{"formula": "Sn₃C", "sg": "P3m1", "xc": "PET-OMat-S (machine-learned potential)", "energy of formation [eV/atom]": 0.5}
{"formula": "CdF₂", "sg": "P6₂22", "xc": "r2SCAN", "volume [Å³/atom]": 32, "experimental value": "CdF2 (Fm-3m): volume 13.03 Å³/atom (diffraction)"}
{"formula": "Na₂O", "sg": "P6₃/mmc", "case": "at 0.5 GPa", "xc": "MACE-MPA-0+D3(BJ) (machine-learned potential)", "volume [Å³/atom]": 13, "experimental value": "Na2O (Fm-3m) at ambient pressure: volume 14.25 Å³/atom (diffraction)"}
{"formula": "AlBNAs", "sg": "R3m", "case": "at 1 GPa", "xc": "r²SCAN+rVV10", "density of states within about 0.2 eV of the Fermi level [states/eV per atom]": 0.141}
{"formula": "AlInZn₃O₆", "sg": "R3m", "case": "+2% uniaxial strain along [0001]", "xc": "PBEsol", "energy relative to the unstrained cell [meV/atom]": 2.824, "uniaxial stress, positive in tension [GPa]": 4.013}
{"formula": "ZnHgSe₂", "sg": "R3m", "case": "+2.4% biaxial strain in the (11-20) plane", "xc": "PBE", "energy relative to the unstrained cell [meV/atom]": 7.452, "mean in-plane stress, positive in tension [GPa]": 1.978}
{"formula": "B₆N₅P", "sg": "Cm", "case": "-4.5% biaxial strain in the (001) plane, other dimensions held", "xc": "rev-vdW-DF2", "density of states within about 0.4 eV of the Fermi level [states/eV per atom]": 0.093, "mean in-plane stress, positive in tension [GPa]": -22.80}
{"formula": "spinel Sc₂MgS₄", "case": "started as I-42d", "xc": "HSE06", "calculated smallest direct gap [eV]": 2.622, "experimental value": "band gap 3.0 eV (powder, 300 K, optical)"}